Simulation summary

Crystal & Symmetry & Theory & V/N [Å^3/atom] & measured \\
\hline
Sn2SiO4 & Cmcm & r2SCAN+rVV10 & 17.0 & - \\
ScTa3C4 & Pm-3m & PBEsol & 11.1 & - \\
La4PoO4Se & P4/mmm & r2SCAN+rVV10 & 21.6 & - \\
Na4LiAgBi2 & P-6m2 & r²SCAN & 27.1 & - \\
Li4P2S6 & P-31m & HSE06 & 17.5 & Li4P2S6 (P321): volume 17.53 Å³/atom (298 K, diffraction) \\
HgWO4 & C2/c & r2SCAN+D4 & 13.5 & volume 13.47 Å³/atom (295 K, diffraction) \\
BaGaSnH & P3m1 & r2SCAN+rVV10 & 24.0 & - \\
Na2S2O5 & P2_1/m & r²SCAN & 13.8 & Na2S2O5 (P21/c): volume 14.71 Å³/atom (153 K, diffraction) \\
DyScCuAg3 & P4mm & r²SCAN & 18.9 & - \\
BiTaS2 & P6_3/mmc & r2SCAN+rVV10 & 21.5 & - \\
TiS3 & P2_1/m & r²SCAN & 19.3 & volume 18.12 Å³/atom (293 K, diffraction) \\
SnF4 & I4/mmm & r2SCAN+rVV10 & 12.7 & volume 13.01 Å³/atom (diffraction) \\
Cs2AuP & Cmcm & r2SCAN+rVV10 & 33.7 & - \\
Nb2S3Cl4 & P1 & r2SCAN+rVV10 & 23.4 & - \\
RbBrF2 & R-3m & r2SCAN+rVV10 & 20.0 & - \\
FeO2 & Ima2 & r²SCAN & 18.8 & FeO2 (P1): volume 14.21 Å³/atom (diffraction) \\
LuAuSn & F-43m & r²SCAN & 24.1 & volume 23.58 Å³/atom (diffraction) \\
Tl4BaV2O8 & P42/mnm & r2SCAN+rVV10 & 19.1 & - \\
defect chalcopyrite HgAl2Se4 & I-4 & r²SCAN & 26.1 & volume 24.99 Å³/atom (diffraction) \\
Lu2ScIr3 & P4/mmm & r²SCAN & 17.9 & - \\
Ac2O2(CN2) & P-3m1 & r2SCAN+rVV10 & 18.1 & - \\
H5As3O10 & P-1 & HSE06+D3 & 10.1 & volume 10.29 Å³/atom (diffraction) \\
BaRu2Ga2 & Fddd & PBEsol & 20.6 & - \\
calciotantite (CaTa4O11) & - & r²SCAN & 12.9 & volume 12.81 Å³/atom (diffraction) \\